Calculations on PbGe4O9 in C2 (+3.6% uniaxial deformation along [100], cell otherwise fixed) with r2SCAN yield an average distance from each atom to its closest neighbor of 1.815 Å, a shortest bond length from Ge to its first coordination sphere of 1.742 Å and a distance from Ge to its farthest first-shell neighbor of 1.971 Å.

In experiments on Na2C2 (I41/acd), the formation enthalpy is 4.1 kcal/mol. Calculations on NaC in Fm-3m with PET-OMat-S (machine-learned potential) yield a formation energy per atom of 2.39 eV/atom.

With HSE06, we obtain for Mn5Ta in P-62m a net magnetic moment μ of 3.00 Bohr magnetons per atom.

With MACE-MPA-0 (machine-learned potential), we obtain for Nb7Si in I4/mmm a formation energy per atom of -0.10 eV/atom.

As measured, unstrained BaCu4As2 (R-3m) has a volume of 18.09 Å³/atom (diffraction). With PET-OMat-S (machine-learned potential), we obtain for BaCu4As2 in R-3m (-0.8% biaxial strain in the (0001) plane) a volume of 18.0 Å³ per atom.

With EAM (force field), we obtain for Ni5Au3 in Cmmm a bulk modulus K of 132 GPa.

Calculations on C8H9NS in P-1 with HISS yield a calculated Eg (direct) of 3.669 eV.

As measured, unstrained NbCr2 (Fd-3m) has a volume of 14.13 Å³/atom (diffraction). Calculations on C15 NbCr2 in Fd-3m (uniaxially strained by +1% along [110]) with PBEsol yield a volume of 13.5 Å³ per atom.